Calculated properties

formula  space group  system  theory  remark  result  measured
Ba3Cu(PF6)8  Amm2  -  HSE06+D3  the magnetic order is undecided  maximum atomic magnetic moment μ_max 0.81 μB; J_s 0.01 T  -
CsCl-type RhIn  Pm-3m  -  r²SCAN  -  crystallographic density D_x 10.99 g/cm^3; energy relative to the most stable decomposition products -46 meV atom⁻¹; atomisation energy per atom 4.44 eV/atom; total DOS at the Fermi energy 0.64 per eV per atom  -
Mg2In2Se5  Pm, No. 6  -  r2SCAN+rVV10  -  enthalpy of formation -1.01 eV/atom  -
HfSe2S  P21/m, No. 11  -  r2SCAN+rVV10  -  enthalpy of formation -1.28 eV/atom  -
Be4ZrN4  I422, No. 97  -  r²SCAN  -  net magnetization 0.00 μB per atom  -
HfTi3N4  Cmmm  -  r²SCAN  -  modulus of rigidity (G) 190 GPa; E 467 GPa  -
ordered NaGa0.5Al0.5O2  Pc, No. 7  -  r2SCAN+rVV10  -  modulus of rigidity (G) 39 GPa; E 102 GPa  -
Ni2Rh3Pt10Ag3  P-3m1, No. 164  -  r²SCAN  -  modulus of rigidity (G) 73 GPa; E 196 GPa  -
ScHf4Ir2Cu3Sn5  C2, No. 5  -  HSE  -  theoretical bandgap energy 0.23 eV  -
Co5Ge  Cmme, No. 67  -  r²SCAN  -  modulus of rigidity (G) 86 GPa; E 223 GPa  -
Hf(CN2)2 (hafnium carbodiimide)  Pbcn, No. 60  (010)-oriented surface  r²SCAN  -  surface energy 0.61 J/m2  -
CsNbWN4 (0001)  R-3m, No. 166  -  r2SCAN+rVV10  -  surface energy 0.19 J/m2  -
Sc4Zr2Ti3Al19  P4/mmm, No. 123  -  BEEF-vdW  -  crystallographic density D_x 3.51 g/cm^3; energy relative to the most stable decomposition products 52 meV atom⁻¹; total DOS at the Fermi energy 0.43 per eV per atom  -
Sr2CoTaO6  Fm-3m  (311) surface, no spin  r²SCAN  may be polar  surface energy 2.12 J/m2  -
Ti2CN  I41/amd, No. 141  -  r²SCAN  -  incompressibility 281 GPa  -
HgGaS2Cl (010)  Pmn21, No. 31  -  r2SCAN+rVV10  -  ionization potential (semilocal DFT) 7.17 eV; semi-local DFT electron affinity (EA) 5.55 eV  -
Co3Ni4Al4Si14 (0001)  R-3m, No. 166  slab: large  RPBE  -  RPBE adsorption energy of H -0.68 eV; RPBE adsorption energy of S -1.00 eV; RPBE adsorption energy of H relative to that of S 0.32 eV  -
Zn2InAsSe2 (100)  Imm2, No. 44  -  r2SCAN+rVV10  -  surface energy 0.64 J/m2  -
NaCaMgZrCo3Si3  P4/nmm, No. 129  -  r2SCAN+rVV10  -  elongation of the Wulff shape 1; ECS flatness 4.33; surface area fraction of the dominant form on the equilibrium crystal shape 68 %; average surface energy of the equilibrium crystal shape 0.79 J/m2; formation energy E_f of 5 nm NPs -0.356 eV/atom; Wadell sphericity of the Wulff polyhedron 0.66  -
K3Cu3P2  R-3m, No. 166  -  r²SCAN  -  V/N 23.1 Å3/atom  volume = 23.53 Å³/atom (diffraction)
ordered Hf0.5Ti2.5C2  C2/m, No. 12  -  r²SCAN  -  V/N 12.7 Å3/atom  -
Sr4WO7 (101)  P21, No. 4  -  r²SCAN  -  surface energy 1.00 J/m2  -
Ta5Ag  C2/m, No. 12  -  r²SCAN  -  net magnetization 0.00 μB per atom  -
YHfTaO6  Pna21  -  HSE  -  high-frequency dielectric constant 4.17; lowest optical phonon frequency at Γ 55 cm⁻¹; max. Gamma-point phonon frequency (incl. LO/TO splitting) 849 cm⁻¹  -
CdIn2GeN4  I-42m, No. 121  -  HSE06+D3  -  net magnetization 0.00 μB per atom  -
Li3Al2H9  P63/m, No. 176  -  r2SCAN+rVV10  -  net magnetization 0.00 μB per atom  -
Sr5Ta4O15  P-3m1, No. 164  -  r²SCAN  -  modulus of rigidity (G) 63 GPa; E 164 GPa  -
CsScHf3N5  C2/m, No. 12  -  r2SCAN+rVV10  -  V/N 18.0 Å3/atom  -
In5Zr5Nb4N6 (0001)  P3m1, No. 156  -  r²SCAN  -  r2SCAN molecular adsorption energy of H2O -0.29 eV  -
Ce7Y2Pt2Pa2O24  Imm2  -  r²SCAN  -  crystallographic density D_x 8.12 g/cm^3; energy relative to the most stable decomposition products 34 meV atom⁻¹; atomisation energy per atom 6.90 eV/atom  -
NdPa4O10  R-3m  -  r²SCAN  -  crystallographic density D_x 9.94 g/cm^3; energy relative to the most stable decomposition products 1 meV atom⁻¹; total DOS at the Fermi energy 0.44 per eV per atom  -
Rh2O3  R-3c  (01-15) surface  r²SCAN  -  surface energy 1.99 J/m2  -